{"formula": "Zr2AuAg", "sg": "Cmmm", "xc": "DFT-HSE06", "remark": "doubtful: it relaxed to a cell whose proportions differ from the given one's by over 8%", "cell volume per atom [Å³ per atom]": 20}
{"formula": "Sr2FeTaO6", "sg": "Fm-3m", "xc": "DFT-r2SCAN", "remark": "not the ground state", "formation energy from the elements [eV per atom]": -2.9}
{"formula": "Fe4Cu5", "sg": "I4/mmm", "xc": "DFT-r2SCAN", "elastic stiffness c13 [GPa]": 147.2, "elastic stiffness c33 [GPa]": 162.8, "elastic stiffness c44 [GPa]": 96.94, "highest spin moment of any atom [μB]": 2.899, "ν (Hill average)": 0.362, "longitudinal sound velocity v_l (polycrystalline) [km s⁻¹]": 5.070}
{"formula": "Ge3SnS2Se2", "sg": "Cmmm", "xc": "DFT-PBEsol", "lowest ω_opt(Γ) (< 0 if imaginary) [1/cm]": -132.0}
{"formula": "zinc-blende ZnS", "sg": "F-43m", "xc": "PET-MAD-S 1.6 (machine-learned potential)", "mean κ_lat (T = 300 K) [W/m-K]": 44.38, "orientation-averaged phonon thermal conductivity at 300 K for isotopically pure material [W/m-K]": 51.56, "experiment": "thermal conductivity 27 W/(m K) (cubic, single crystal, undoped)"}
{"formula": "Ga2TeS", "sg": "P63mc", "case": "under biaxial strain of +2.4% in the (0001) plane", "xc": "r2SCAN+D3(BJ)", "remark": "without LO-TO splitting", "ω_max(Γ) [1/cm]": 298}
{"formula": "LaRhSi", "sg": "P4/nmm", "case": "at the lattice parameters of CaRhSi", "xc": "DFT-HSE06", "lowest ω_opt(Γ) (< 0 if imaginary) [1/cm]": 101.2}
{"formula": "InAlP2", "sg": "R3m", "case": "under biaxial strain of +1% in the (11-20) plane", "xc": "GFN1-xTB (tight binding)", "strain energy per atom [meV/atom]": 1.778, "mean biaxial stress (tension positive) [GPa]": 1.220}
{"formula": "ZrNbGe2Sb2", "sg": "P4mm", "case": "(001) biaxial strain, ε_∥ = -3%, ε_⊥ = 0", "xc": "DFT-HSE06", "calculated band gap [eV]": 0.0}
{"formula": "MoTaAlC", "sg": "P-6m2", "xc": "MACE-MPA-0 (machine-learned potential)", "lowest ω_opt(Γ) (< 0 if imaginary) [1/cm]": 62.04}
{"formula": "ZnPbP2", "sg": "P-4m2", "xc": "PET-MAD-S 1.6 (machine-learned potential)", "formation energy from the elements [eV per atom]": -0.1}
{"formula": "Sb2S2Se", "sg": "R-3m", "case": "at 3 GPa", "xc": "rVV10", "lowest ω_opt(Γ) (< 0 if imaginary) [1/cm]": 58.08}
{"formula": "ScZnAg2", "sg": "P4mm", "case": "at the lattice parameters of ScAuAg2", "xc": "DFT-HSE06", "electronic density of states near the Fermi level (within about 0.2 eV) [states/eV per atom]": 0.483, "mean Fermi velocity ⟨v_F⟩ [10⁵ m/s]": 4.781}
{"formula": "cubic BaCl2", "xc": "DFT-PBEsol", "cell volume per atom [Å³ per atom]": 31, "experiment": "volume 32.95 Å³/atom (diffraction)"}
{"formula": "Sc2ZnIn", "sg": "P4/mmm", "case": "[100]–[001] shear strain: +2.25%", "xc": "DFT-PBEsol", "electronic density of states near the Fermi level (within about 0.2 eV) [states/eV per atom]": 0.754, "mean Fermi velocity ⟨v_F⟩ [10⁵ m/s]": 2.765, "strain energy per atom [meV/atom]": 2.328, "shear stress [GPa]": 1.676}
{"formula": "Zn3PdAg", "sg": "C2/c", "case": "P = 7.5 GPa", "xc": "DFT-r2SCAN", "calculated band gap [eV]": 0.0}
{"formula": "SnSi7", "sg": "P3m1", "xc": "DFT-r2SCAN", "electronic density of states near the Fermi level (within about 0.2 eV) [states/eV per atom]": 0.063}
{"formula": "Sc6O", "sg": "P-31m", "case": "-3% uniaxial strain along [0001]", "xc": "DFT-HSE06", "lowest ω_opt(Γ) (< 0 if imaginary) [1/cm]": 153.9}
{"formula": "NaKZnS2", "sg": "P3m1", "xc": "DFT-r2SCAN", "hole effective mass m_h* harmonically averaged over directions [m0]": 2.060}
{"formula": "RhCu4", "sg": "I4/mmm", "xc": "optB88-vdW", "remark": "doubtful: it includes the strain energy of another functional's geometry", "formation energy from the elements [eV per atom]": 0.1}
{"formula": "BaCa3Te4", "sg": "P4/mmm", "case": "at 2 GPa", "xc": "SevenNet-0 (machine-learned potential)", "cell volume per atom [Å³ per atom]": 34}
{"formula": "SnSTe", "sg": "P-6m2", "xc": "r2SCAN+rVV10", "calculated band gap [eV]": 0.0}
{"formula": "Ga3AlP2Sb2", "sg": "P3m1", "xc": "DFT-r2SCAN", "formation energy from the elements [eV per atom]": -0.3}
{"formula": "In2SbSe", "sg": "P4/mmm", "xc": "TM", "cell volume per atom [Å³ per atom]": 26}